First-principles data

- magnesium germanium nitride (#156): PBE lowest zone-centre optic mode frequency (negative when imaginary) 157.4 cm^-1
- FeMn₃Zn₄ (#123), biaxial ε∥ = +2%, (001) plane: PBEsol volume per atom 12.7 Å³ per atom
- Bi2Te3-type In2Te3 (R-3m), on the lattice of Sb2Te3: LDA calculated electronic band gap 0.00 eV; vs measured: unstrained In2Te3 (F-43m): band gap 1.2 eV
- KInSn (#216): PET-MAD-S 1.6 (machine-learned potential) volume per atom 33.6 Å³ per atom
- tetragonal CsAuI3 (I4/mmm), +1.2% biaxial strain in the (100) plane: PBE calculated electronic band gap 0.75 eV; vs measured: unstrained CsAuI3 (distorted perovskite, I4/mmm): optical gap 1.31 eV (optical reflectivity)
- Li₂N₂S₃O₃ (#5): PBE+D3 (remark: doubtful) hole conductivity effective mass (directional harmonic mean) 1.942 mₑ
- TiTaCN (#123): r²SCAN E_form -1.30 eV per atom
- TlInTi₂S₆ (#25): PBEsol volume per atom 22.6 Å³ per atom
- Na3HI2 (P4/mmm): PBE+D3 calculated electronic band gap 3.32 eV
- Fe4Pd2PtNi (C2/m), on the lattice of Fe4Co2PtNi: PBEsol total magnetic moment per atom 1.59 Bohr magnetons per atom
- wurtzite GaN (P63mc): LAK calculated electronic band gap 2.50 eV; vs measured: band gap 3.3 eV (298 K)
- ordered Ge₀.₅Si₀.₅O₂ (#65), uniaxial [010] strain of +2%: PET-MAD-S 1.6 (machine-learned potential) (remark: without LO-TO splitting) ω_max(Γ) 870 cm^-1
- α-silver gallium oxide (#166): r²SCAN G_VRH 50.18 GPa, isotropic Young's modulus in the Voigt–Reuss–Hill (VRH) scheme 136.4 GPa, elastic constant C11 262.3 GPa, elastic constant C12 93.99 GPa, elastic constant C13 80.49 GPa
- CsLaCl4 (R-3m), at 1.5 GPa: PBEsol lowest zone-centre optic mode frequency (negative when imaginary) 46.50 cm^-1
- c-zirconia: LAK volume per atom 11.3 Å³ per atom; vs measured: volume 11.34 Å³/atom (diffraction)
- ordered Sc₀.₅Al₀.₅N (#12), biaxial ε∥ = +1.6%, (010) plane: GW (G0W0@PBE) calculated lowest direct bandgap 2.823 eV
- CuFeI4 (Cm): rev-vdW-DF2 total magnetic moment per atom 0.60 Bohr magnetons per atom
- H3AlO3 (P212121), -2% biaxial strain in the (001) plane: PBE volume per atom 6.6 Å³ per atom; vs measured: unstrained H3AlO3 (P21/c): volume 7.54 Å³/atom (diffraction)
- Zn5C2Te (P-62m), -1% biaxial strain in the (0001) plane: BLYP+D3 energy relative to the unstrained structure 2.143 meV atom⁻¹, mean in-plane normal stress in the tension-positive convention -1.945 GPa
- La₂LuAlO₆ (#12), uniaxial [010] strain of -3.6%: optB88-vdW (remark: doubtful) hole conductivity effective mass (directional harmonic mean) 1.279 mₑ
- PdFe (#221), same cell size and shape as CoFe: PBE electronic density of states near the Fermi level (within about 0.2 eV) 1.272 states/eV per atom, spin polarization around the Fermi energy -85.91 %, maximum local spin moment 2.836 Bohr magnetons; vs measured: unstrained PdFe (P4/mmm): ordered moment 2.9 μB (for Fe, neutron diffraction)
- Ni₂Cu₃Al (#6): PBE volume per atom 12.0 Å³ per atom
- LaBiAl2O6 (P4/mmm): SevenNet-l3i5+D3(BJ) (machine-learned potential) G_VRH 114.4 GPa, isotropic Young's modulus in the Voigt–Reuss–Hill (VRH) scheme 290.8 GPa, elastic constant C11 313.9 GPa, elastic constant C12 164.6 GPa, elastic constant C13 153.1 GPa, elastic constant C33 340.3 GPa
- SbO (#221): WC volume per atom 16.6 Å³ per atom